DFT results

Compound, Space group, Case, expt., Functional, Remark, Result
ordered Cd0.5Zn0.5Se, "R3m, #160", -, "Cd0.5Zn0.5Se (alloy, F-43m): band gap = 2.1 eV (experimental value quoted from Adachi's 2009 compilation)", PBE+D4, -, calculated VBM–CBM gap 0.71 eV
Cs2SnBr3I3, "Fmm2, #42", "+2.25% biaxial strain in the (001) plane, other dimensions held", "unstrained Cs2SnBr3I3 (cubic, Fm-3m): band gap = 1.43 eV", HSE06, -, calculated minimum vertical band gap 1.520 eV
Sr2HfTiO6, "Pmm2, #25", -, -, MACE-MPA-0 (machine-learned potential), -, formation energy per atom -3.40 eV per atom
rubidium cadmium bromide, "P63mc, #186", -, -, PBEsol, -, electron effective mass m* 0.30 m_0
germanium phosphide, -, "isolated sheet, +1.2% biaxial strain in its plane", -, PBEsol, -, ⟨dNN⟩ 2.355 Å; height difference Δz between the highest and lowest atoms 4.911 Å; minimum first-shell distance around P 2.345 Å; distance from phosphorus to the furthest atom in its first coordination sphere 2.383 Å
Sr2TiMnO6, "P4/mmm, #123", -1% uniaxial strain along [100], -, LAK, not the ground state, max. atomic spin moment ms 2.696 μB
silver antimony sulfide, "Pmmm, #47", -, -, PBEsol, without LO-TO splitting, highest Γ-point phonon frequency 285 cm⁻¹
Mg, I4/mmm, -, Mg (P63/mmc): volume = 23.79 Å³/atom (diffraction), PBEsol, -, mean atomic volume 22.4 Å3/atom
VSnSe4, -, "isolated sheet, -0.75% biaxial strain in its plane", -, PW91, -, electronic density of states near the Fermi level (within about 0.2 eV) 0.529 states/eV per atom; spin polarization near the Fermi level 68.15 %; max. atomic spin moment ms 1.284 μB; strain energy per atom 1.034 meV/atom; avg. in-plane σ2D (tension > 0) -0.584 N/m
InAlS3, Cm, -, -, HSE06, -, calculated minimum vertical band gap 2.799 eV
Mo2V2S7Se, Pm, -2% uniaxial strain along [001], -, PBE+D3(BJ), -, net magnetization 0.12 Bohr magnetons per atom
CoNi3Si8, "Pmmm, #47", at 15 GPa, -, LDA, -, calculated VBM–CBM gap 0.00 eV